Calculated properties

- C12H8AgN5O3 (C2), 1.5 GPa: DD-r2SCANH calculated minimum direct energy gap 4.808 eV
- ScMo2AlIn3 (Cmmm), Cmmm-type order, 50% pairs of dissimilar atoms: PET-OMat-S (machine-learned potential) E_f -0.01 eV atom⁻¹
- Al3NP2 (P3m1): r2SCAN E_f -0.73 eV atom⁻¹
- CrIr2 (Cmcm): r2SCAN unit-cell parameter a 2.693 Å, b lattice parameter 13.91 Å, c 4.251 Å, mass per unit volume 18.20 g/cm^3, average nearest-neighbor distance 2.628 Å
- NbPt2SSe5 (P3m1), 2 GPa: rev-vdW-DF2 average DOS within approximately ±0.2 eV of the Fermi level 0.369 states/eV per atom
- SiSe2 (P21/c): rSCAN calculated bandgap 2.78 eV; vs measured: SiSe2 (phase not stated): band gap = 2.4 eV
- Y4Hf3Si3O18 (Cm): MACE-MPA-0 (machine-learned potential) mean atomic volume 12.4 Å^3/atom
- TiV15 (Pm-3m): HSE06 E_f 0.03 eV atom⁻¹
- MnPt2Al (Cmmm), +2% biaxial strain in the (010) plane: rVV10 (remark: not the ground state) average DOS within approximately ±0.2 eV of the Fermi level 0.522 states/eV per atom, Fermi velocity averaged over the Fermi surface 4.317 10⁵ m/s, degree of spin polarisation around EF -6.12 %, maximum atom-resolved spin moment 3.824 Bohr magnetons, local orbital moment on the most magnetic species 0.053 Bohr magnetons, elastic strain energy 6.161 meV per atom
- V2MoS6 (P-6m2): r2SCAN+rVV10 magnetization M 0.22 μB per atom
- NaScAsH (P63mc), in the unit cell of NaAlAsH: DD-RSH-CAM calculated minimum direct energy gap 2.779 eV
- B2 CoFe (Pm-3m), +1.6% uniaxial strain along [001], other dimensions held: PBEsol magnetization M 2.25 μB per atom; vs measured: unstrained CoFe (ordered CsCl type, Pm-3m): saturation moment per atom = 2.5 μB (298 K, atomically ordered, approximate value)
- CaSi2 (P42/mnm): r2SCAN mass per unit volume 1.673 g/cm^3, average nearest-neighbor distance 2.379 Å, unit-cell parameter a 5.609 Å, c 6.074 Å, mean distance between the Si site and its first-shell neighbors 2.115 Å; vs measured: CaSi2 (hexagonal, R-3m): density = 2.456 g/cm³
- InAl3Sb2As2 (R3m): MACE-MPA-0 (machine-learned potential) E_f -0.23 eV atom⁻¹
- AuCu2GeTe4 (P1): PBEsol average DOS within approximately ±0.4 eV of the Fermi level 0.410 states/eV per atom, E − E(I-42m ordering) 3.390 meV per atom
- In2Si2P3Br3, atomically thin sheet, in the unit cell of Al2Si2P3Br3: HSE06 calculated bandgap 2.17 eV
- C14H12O8S4 (P-1), +1% biaxial strain in the (001) plane: r2SCAN+D3(BJ) orientationally averaged effective hole mass (harmonic average) 2.285 mₑ
- Sr2MnWO6 (P21/c), ε_biax = +2.4% in the (100) plane: r2SCAN (remark: not the ground state) mean atomic volume 13.3 Å^3/atom; vs measured: unstrained Sr2MnWO6 (P21/c): volume = 12.92 Å³/atom (diffraction)
- C4H9NO4Se (Pc), 3 GPa: B3PW91 calculated bandgap 5.32 eV
- BaHfAs2O8 (P-3m1): r2SCAN E_f -2.45 eV atom⁻¹
- SnF2 (P4/nmm): TASK calculated minimum direct energy gap 4.459 eV
- Rb3OsS4 (I4/mmm): r2SCAN E_f -0.69 eV atom⁻¹
- LaPt2Zn2 (I4/mmm): vdW-DF2 average DOS within approximately ±0.2 eV of the Fermi level 0.459 states/eV per atom, G_VRH 22.46 GPa, polycrystalline Young's modulus (Hill) 62.17 GPa, second-order elastic constant C11 117.8 GPa, second-order elastic constant C12 63.93 GPa, second-order elastic constant C13 80.55 GPa
- BaSbO3 (C2/m), +0.75% strain applied along the [001] axis: HSE06 calculated minimum direct energy gap 2.726 eV, elastic strain energy 0.402 meV per atom, longitudinal stress in uniaxial tension (+) or compression (−) 1.268 GPa; vs measured: unstrained BaSbO3 (breathing-distorted cubic perovskite, Fm-3m): smallest direct gap = 2.54 eV (powder, 300 K, diffuse reflectance spectroscopy)
- CuBr2 (Pa-3): LDA average DOS within approximately ±0.4 eV of the Fermi level 1.014 states/eV per atom
- KAlTe2 (C2/c): r2SCAN calculated minimum direct energy gap 2.689 eV
- tetragonal YNbO4 (I41/a), +1% biaxial strain in the (001) plane: r2SCAN ε⊥ (normal to the (001) plane) -0.627 %
- LaNi4Ge (Cmmm): MACE-MPA-0 (machine-learned potential) G_VRH 53.51 GPa, polycrystalline Young's modulus (Hill) 141.5 GPa, Poisson's ratio from the Hill-averaged bulk and shear moduli 0.322, isotropic aggregate VP 4.950 km s⁻¹, S-wave velocity of the polycrystalline material 2.537 km s⁻¹, elastic Debye temperature θD 344.2 K
- C6H6IAs (P21/m): HSE06+D3 calculated bandgap 3.29 eV
- RbPb2F5 (I4/mmm): vdW-DF3-opt2 mean atomic volume 18.4 Å^3/atom
- Fe2Pd3Ni3 (Pmmm), biaxially strained by -3% in the (001) plane, cell otherwise fixed: LDA elastic strain energy 37.19 meV per atom, average in-plane stress (σxx + σyy)/2 (tensile > 0) -17.89 GPa
- GdCuAl4Ge2 (R-3m): PBEsol E_f -0.38 eV atom⁻¹